DFT results

crystal & space group & case & method & remark & electron affinity [eV] & measured \\
\hline
Na2CdSnTe4 & I-42m & (100) surface plane, 4.1 Å film & HSE06@PBE & - & 3.89 & - \\
ferroelectric LiNbO3 & R3c & (11-20) surface plane, 10.4 Å film & HSE06@PBE & - & 2.82 & LiNbO3 (R3c): electron affinity = 1.5 eV \\
Sn & P6_3/mmc & (0001) surface plane, 7.7 Å film, hydrogen-capped & rVV10 & - & 4.78 & - \\
HgZnSSe & P3m1 & (11-20) surface plane, 6.0 Å film & PBEsol & - & 4.18 & - \\
Pb2SeS & - & atomically thin sheet & PBE & doubtful & 4.64 & - \\
MgCdZn2O4 & Amm2 & (010) surface plane, 7.9 Å film & WC & - & 5.59 & - \\
SnSi2CGe2 & Imm2 & (100) surface plane, 3.8 Å film & PBEsol & - & 4.16 & - \\
GeSiO4 & Cmmm & (100) surface plane, 9.2 Å film & HSE06@PBE & - & 4.97 & - \\
2H-WTe2 & - & atomically thin sheet, 2 layers & HSE06@PBE & - & 3.31 & - \\
SrAgSeF & P4/nmm & (100) surface plane, 4.2 Å film & HSE06@PBE & - & 3.15 & - \\
GaInO3 & R3c & (11-20) surface plane, 5.3 Å film & WC & - & 5.37 & - \\
CuGaSSe & P3m1 & (11-20) surface, 3.9 Å film & PBE & - & 3.69 & - \\
PbO & - & sheet & HSE06@PBE & - & 1.85 & - \\
HfSn2S6 & C2/m & sheet, 2 layers & LDA & - & 5.96 & - \\
Al2GaP2As & P3m1 & (11-20) surface, 3.9 Å film & LDA & - & 4.01 & - \\
orthorhombic PbF2 & - & (010) surface plane, 5.8 Å film & r2SCAN & - & 1.45 & - \\
alpha-quartz SiO2 & - & (0001) surface plane, 7.3 Å film & PBEsol & - & 4.92 & SiO2 (phase not stated): electron affinity = 0.9 eV \\
Bi3SbTe6 & Cm & atomically thin sheet, 3 layers & PBE+D3(BJ) & doubtful & 4.47 & - \\
BaSrF4 & R-3m & (11-20) surface plane, 6.4 Å film & HSE06@PBE & - & 0.79 & - \\
InP & - & (110) surface plane, 8.3 Å film & HSEsol & - & 3.78 & electron affinity = 4.4 eV ((110) face, derived from the photoelectric threshold) \\
B2NP & P3m1 & (11-20) surface plane, 7.2 Å film & optB88-vdW & - & 3.99 & - \\
alpha-PtO2 & P6_3mc & atomically thin sheet, 4 layers & vdW-DF-cx & doubtful & 5.64 & - \\
KCl & - & (110) surface plane, 9.0 Å film & PBE & - & 1.50 & KCl (Fm-3m): electron affinity = 0.4 eV \\
TiPt2S2Se4 & Cm & atomically thin sheet, 1 layer & r2SCAN+D3(BJ) & doubtful & 4.95 & - \\